Simulation summary

- strontium orthogermanate (I4/mmm, no. 139): LDA calculated direct band gap 3.177 eV
- In2 Y2 Zr1 (Immm, no. 71): LAK (remark: doubtful: it includes the strain energy of another functional's geometry) enthalpy of formation -0.34 eV/atom
- Al1 As1 H1 Na1 (P63mc, no. 186), +2% uniaxial strain along [11-20]: r²SCAN cell parameter a 3.990 Å, lattice parameter c 10.75 Å, theoretical density 2.786 g cm⁻³, average nearest-neighbour interatomic distance 2.051 Å, shortest center-to-vertex distance in the Al coordination polyhedron 1.655 Å, distance from Al to its farthest first-shell neighbor 1.655 Å
- TiSe2 (Pbcn), -1.6% biaxial strain in the (001) plane: PET-OMAD-S (machine-learned potential) minimum optical phonon frequency ω_min at the Γ point (imaginary modes negative) 70.36 1/cm
- LaCd2 (Fd-3m): optB88-vdW volume per atom 25.9 A^3/atom
- Ag2 Rh3 Sb1 (P-3m1, no. 164), +1.2% biaxial strain in the (0001) plane: PBEsol minimum optical phonon frequency ω_min at the Γ point (imaginary modes negative) 77.75 1/cm
- K1 Lu2 O6 Ta1 (C2/m, no. 12): r²SCAN volume per atom 13.4 A^3/atom
- Rh1 Sb1 Zr1 (F-43m, no. 216): optB88-vdW volume per atom 21.1 A^3/atom
- Ag1 Cu1 Zr4 (P4/mmm, no. 123): PBEsol DOS near E_F (about ±0.2 eV) 0.681 states/eV per atom, G_H 43.54 GPa, Young's modulus E in the Hill approximation 116.0 GPa, elastic modulus C11 176.7 GPa, elastic modulus C12 61.92 GPa, elastic modulus C13 104.6 GPa
- Br2 H1 K1 (R-3m, no. 166), -1.2% uniaxial strain along [1-100]: HSE06 volume per atom 37.3 A^3/atom
- Lu1 Nb1 O8 Si2 (I-4, no. 82), on the lattice of ScSi2NbO8: PBEsol calculated band gap 2.85 eV
- Hf1 Ir4 Ti3 Y2 (C222, no. 21): PBEsol volume per atom 19.4 A^3/atom
- Bi1 F6 Ni1 Rb1 (P3, no. 143): PBEsol (remark: without LO-TO splitting) highest Γ-point phonon frequency 428 1/cm
- rubidium niobate (R3m, no. 160), on the lattice of KNbO3: LDA calculated band gap 1.61 eV
- As4 Be2 Si1 Sn1 (I-4, no. 82), +0.8% biaxial strain in the (110) plane: vdW-DF-cx volume per atom 20.9 A^3/atom
- Co1 Ru5 Ta2 (I4/mmm, no. 139), at 3 GPa: PBEsol minimum optical phonon frequency ω_min at the Γ point (imaginary modes negative) 68.58 1/cm
- Ba2 F6 Mg1 (I4/mmm, no. 139): r²SCAN (remark: without LO-TO splitting) highest Γ-point phonon frequency 552 1/cm
- Mo2 Sb1 Ti1 (P42/mmc, no. 131): r²SCAN volume per atom 16.6 A^3/atom
- Al1 Bi2 Tl1 (I-42d, no. 122): SevenNet-0 (machine-learned potential) G_H 8.30 GPa, Young's modulus E in the Hill approximation 22.75 GPa, elastic modulus C11 36.36 GPa, elastic modulus C12 22.41 GPa, elastic modulus C13 27.21 GPa, elastic modulus C33 40.40 GPa
- C15 NdIr2: HSE06 DOS near E_F (about ±0.4 eV) 1.075 states/eV per atom, spin polarisation of the electronic states near the Fermi level 68.34 %, maximum spin magnetic moment on a single atom 3.446 μB
- Al3 Ru1 Sn2 Y3 (P-62m, no. 189), on the lattice of Sc3RuAl3Sn2: r²SCAN DOS near E_F (about ±0.2 eV) 0.337 states/eV per atom
- BAl2P3 (Immm): HSE03 calculated band gap 0.00 eV
- Ge1 Ru2 Ti1 (P4/mmm, no. 123): PBEsol (remark: doubtful: the k-mesh, or the interpolation on it, may be too coarse) linear thermal expansion coefficient perpendicular to the c axis at room temperature 6.867 ppm/K, linear thermal expansivity along c at room temperature 8.970 ppm/K
- CaSnSSe (Pmm2): r²SCAN volume per atom 25.7 A^3/atom
- Al4 Ni1 Pd1 Y2 (Amm2, no. 38): PBEsol elastic Debye temperature θ_D 407.6 K
- La1 Mo2 N6 Y1 (Amm2, no. 38): HSEsol+SOC calculated direct band gap 1.938 eV
- Hg1 Se1 Te4 Zn4 (R3m, no. 160): HISS+SOC calculated direct band gap 0.754 eV
- magnetite (Fe3O4) (Fd-3m), at 15 GPa: CHGNet 0.3.0 (machine-learned potential) (remark: without LO-TO splitting) highest Γ-point phonon frequency 679 1/cm [lab value: Fe3O4 (inverse spinel, Fd-3m) at ambient pressure: highest zone-centre phonon = 668 cm⁻¹ (A1g Raman mode, Raman spectroscopy)]
- Ge3 N4 O2 Si1 (P1, no. 1): BLYP (remark: doubtful: it includes the strain energy of another functional's geometry) enthalpy of formation -0.67 eV/atom
- iron monosilicide (Pm-3m, no. 221), at 12 GPa: HSE06 calculated band gap 0.00 eV [lab value: FeSi (cubic B20, P213) at ambient pressure: band gap = 0.07 eV (single crystal, infrared reflectivity)]
- Ca1 Lu1 S1 Se1 (R3m, no. 160): PET-MAD-S 1.6 (machine-learned potential) volume per atom 22.4 A^3/atom
- Cd2 Pb3 Se1 Te4 (R-3m, no. 166): MACE-MPA-0 (machine-learned potential) B_0 42 GPa